{"formula": "WS2", "sg": "P63/mmc, No. 194", "case": "2D sheet, 1L", "measured": "WS2 (R3m): electron affinity 3.62 eV (film, 1 layer, inverse photoemission with UPS)", "xc": "r2SCAN", "electron affinity [eV]": 3.81}
{"formula": "Mg2C2O3S3", "sg": "C2", "case": "N substituting for O (3-fold site), 1 in 9", "xc": "PBE", "unit-cell parameter a [Å]": 8.176, "cell length b [Å]": 7.793, "length of lattice vector c [Å]": 5.922, "mean dopant–nearest-neighbour distance [Å]": 1.282, "ΔV/V (per-atom volumes) [%]": 1.135}
{"formula": "LaSnPb2", "sg": "P4/mmm, No. 123", "xc": "r2SCAN", "average volume per atom [Å³/atom]": 29.4}
{"formula": "Be8Cu2MgCd", "sg": "P-4m2, No. 115", "xc": "PBE", "unit-cell parameter a [Å]": 4.443, "length of lattice vector c [Å]": 6.301}
{"formula": "WMo", "sg": "Pmmm, No. 47", "case": "(001) face, t_film = 4.4 Å", "xc": "PBEsol", "N(E) within ~0.2 eV of EF [states/eV per atom]": 1.006}
{"formula": "Zn", "sg": "Fm-3m, No. 225", "case": "(001) face, t_film = 5.8 Å", "measured": "Zn (P63/mmc): work function 4.27 eV (photoelectric threshold)", "xc": "PBEsol", "remark": "doubtful: the k-mesh, or the interpolation on it, may be too coarse", "electron work function [eV]": 4.47}
{"formula": "argutite (GeO2)", "case": "(001) face, t_film = 5.8 Å", "xc": "HSE06@PBE", "electron affinity [eV]": 5.29}
{"formula": "PtNiGe", "sg": "I-4m2, No. 119", "case": "(100) face, t_film = 5.8 Å", "xc": "MACE-MPA-0 (machine-learned potential)", "remark": "doubtful", "specific surface energy [J/m^2]": 1.18}
{"formula": "C15b Laves phase MgCu4Sn", "xc": "PBE", "N(E) within ~0.4 eV of EF [states/eV per atom]": 0.191}
{"formula": "CuPt-ordered GaAlAs2", "case": "(11-20) face, t_film = 18.0 Å", "xc": "HSE06@PBE", "VBM depth below vacuum [eV]": 5.48}
{"formula": "Ge3Sn3N8", "sg": "Pm", "xc": "PBE+D2", "remark": "doubtful: it includes the strain energy of another functional's geometry", "formation energy per atom [eV/atom]": 0.09}
{"formula": "CuSn4", "sg": "Ccce, No. 68", "case": "(110) face, t_film = 8.3 Å", "xc": "PBEsol", "electron work function [eV]": 4.12}
{"formula": "Si3C", "sg": "P-4m2, No. 115", "xc": "PBEsol", "N(E) within ~0.4 eV of EF [states/eV per atom]": 0.153}
{"formula": "body-centered cubic Au", "case": "(110) face, t_film = 7.0 Å", "xc": "AM05", "N(E) within ~0.2 eV of EF [states/eV per atom]": 0.325}
{"formula": "chalcopyrite AgAlSe2", "sg": "I-42d, No. 122", "case": "(110) face, t_film = 6.3 Å", "xc": "HSE06@PBE", "VBM depth below vacuum [eV]": 6.50}
{"formula": "CuAl2O4", "sg": "Fd-3m, No. 227", "xc": "PBE+U", "remark": "doubtful: the average over energy may be far from the value at the Fermi level itself, and can even change the other way", "N(E) within ~0.4 eV of EF [states/eV per atom]": 0.400, "spin polarization near EF [%]": -95.54}
{"formula": "ZrWC2", "sg": "P-6m2, No. 187", "case": "(11-20) face, t_film = 4.6 Å", "xc": "LDA", "electron work function [eV]": 3.61}
{"formula": "Hf2S3Se", "sg": "Cm", "xc": "PBE+D3(BJ)", "average volume per atom [Å³/atom]": 22.3}
{"formula": "SnSi3", "sg": "P-4m2, No. 115", "case": "Bi_Sn defect, 10% Bi doping", "xc": "r2SCAN", "calculated widest band gap in the vicinity of the Fermi level [eV]": 0.221, "calculated E_LUMO − E_HOMO [eV]": 0.000}
{"formula": "Ni3Fe", "sg": "I4/mmm, No. 139", "case": "(100) face, t_film = 3.5 Å", "xc": "PBEsol", "specific surface energy [J/m^2]": 2.65}
{"formula": "Hg3Zn3Se5Te", "sg": "P3m1, No. 156", "xc": "PBEsol", "formation energy per atom [eV/atom]": -0.37}
{"formula": "Hf2Ti2C3N", "sg": "R3m", "case": "B substituting for C (site 2 of 3), 16.7% B", "xc": "PBEsol", "unit-cell parameter a [Å]": 3.145, "length of lattice vector c [Å]": 31.03, "mean dopant-site bond length (CN = 6) [Å]": 2.309, "ΔV/V (per-atom volumes) [%]": 1.363}
{"formula": "WSSe", "sg": "P-3m1, No. 164", "case": "2D sheet, 2 layers thick", "measured": "WSSe (P3m1): optical gap 1.89 eV (film, 1 layer, 4 K, reflectance contrast and photoluminescence)", "xc": "GLLB-SC", "calculated E_gap [eV]": 1.63}
{"formula": "HfZr2TiSe8", "sg": "P2/m", "case": "sheet, 1 layer", "xc": "LDA", "remark": "doubtful: it includes the strain energy of another functional's geometry", "formation energy per atom [eV/atom]": -1.26}